At the GGA-PBEsol level, NiCO3 in R-3c (+2% uniaxial strain along [11-20]) shows a V/N of 8.8 Å^3/atom. Measurements on unstrained NiCO3 (R-3c) find a volume of 8.98 Å³/atom (diffraction).
At the PET-OMat-S (machine-learned potential) level, cubic MnCsF₃ (remark: not the ground state) shows a V/N of 17.0 Å^3/atom.
At the rVV10 level, ordered Si₀.₅Sn₀.₅ in R3m, No. 160 shows a V/N of 28.1 Å^3/atom.
According to GGA-PBEsol, Sn₂Si₃CGe₄ in Imm2, No. 44 (biaxially strained by +2% in the (001) plane) has a V/N of 21.7 Å^3/atom.
According to AM05, hcp K in P63/mmc has a V/N of 62.6 Å^3/atom. When K (Im-3m) is measured, the volume is 72.23 Å³/atom (78 K, diffraction).
At the GGA-PBEsol level, Nb₂O₅ in Pmmn, No. 59 shows a V/N of 13.9 Å^3/atom. In experiments on Nb2O5 (C2/c), the volume is 11.91 Å³/atom (diffraction).
At the GGA-PBE level, tetragonal TiBaO₃ in P4mm, No. 99 shows a V/N of 13.4 Å^3/atom. Measurements on it find a volume of 12.85 Å³/atom (diffraction).
According to PET-OMat-S (machine-learned potential), HgNa₃ in I4/mmm, No. 139 has a V/N of 29.6 Å^3/atom.
At the GGA-PBE level, Nb₄CN₃ in P3m1, No. 156 (biaxially strained by -0.75% in the (0001) plane) shows a V/N of 13.3 Å^3/atom.
According to GGA-PBEsol, Au₂Ti in I4/mmm, No. 139 (biaxially strained by +1.6% in the (001) plane) has a V/N of 16.8 Å^3/atom. When unstrained Au2Ti (I4/mmm) is measured, the volume is 16.74 Å³/atom (diffraction).
At the GGA-PBE level, Cs₂FBr in R3̄m, No. 166 shows a V/N of 38.1 Å^3/atom.
At the PET-OMat-S (machine-learned potential) level, TiFeO3 in Cmcm shows a V/N of 10.2 Å^3/atom. When TiFeO3 (R-3) is measured, the volume is 10.53 Å³/atom (diffraction).
At the PET-MAD-S 1.6 (machine-learned potential) level, Sc2AlN3 in Immm shows a V/N of 10.3 Å^3/atom.
At the GFN1-xTB (tight binding) level, B₂NP in P3m1, No. 156 (remark: doubtful: it relaxed to a cell whose proportions differ from the given one's by over 8%) shows a V/N of 10.6 Å^3/atom.
At the PBE+U level, ZnFe₉Mg₂O₁₆ in C222, No. 21 shows a V/N of 11.2 Å^3/atom.
At the GGA-PBEsol level, ordered W₀.₅Mo₀.₅N in Pmc2₁, No. 26 (biaxially strained by -0.8% in the (010) plane) shows a V/N of 9.8 Å^3/atom.
At the GGA-PBEsol level, ordered SrHf₀.₅Ti₀.₅O₃ in P4/mmm, No. 123 (biaxially strained by +2% in the (001) plane) shows a V/N of 13.2 Å^3/atom.
At the MACE-MPA-0 (machine-learned potential) level, Co2IrPd2Si5 in P4mm (at 3 GPa) (remark: doubtful: it relaxed to a cell whose proportions differ from the given one's by over 8%) shows a V/N of 12.4 Å^3/atom.
According to PET-OMAD-S (machine-learned potential), Cs₆OBr₄ in R3̄c, No. 167 (biaxially strained by +1.6% in the (0001) plane) has a V/N of 42.3 Å^3/atom.
According to GGA-PBEsol, α-TeO₂ (uniaxial strain ∥ [110]: -2.4%) has a V/N of 14.1 Å^3/atom. Experiment gives unstrained TeO2 (P41212) a volume of 14.66 Å³/atom (diffraction).
According to LDA, rock-salt TaC in Fm3̄m, No. 225 has a V/N of 10.7 Å^3/atom. Experimentally, it has a volume of 11.04 Å³/atom (diffraction).
According to GGA-PBEsol, In3AlGaAs5 in Cm (+1% uniaxial strain along [010]) has a V/N of 26.0 Å^3/atom.
According to LDA, cubic Ag₂O in Pn3̄m, No. 224 (biaxially strained by +0.8% in the (001) plane) has a V/N of 17.0 Å^3/atom. In experiments on unstrained Ag2O (Pn-3m), the volume is 17.50 Å³/atom (diffraction).
According to optB88-vdW, AlIn₂As₂Sb in Imm2, No. 44 (uniaxial strain ∥ [001]: +2.4%) has a V/N of 29.8 Å^3/atom.